Calculated properties

Mg4TeSe2S (space group Pmn2_1) by DFT-HSE06 => theoretical Eg 3.62 eV
B20 RuGe by DFT-HSE06 => theoretical Eg 0.62 eV; vs lab value: band gap = 0.15 eV (B20 cubic, ceramic, electrical resistivity)
Lu2UO6 (space group P2/c) by an optimally tuned hybrid with spin-orbit coupling => theoretical Eg 3.00 eV
ScLiTe2 (space group P-3m1) by DFT-r2SCAN => theoretical Eg 0.82 eV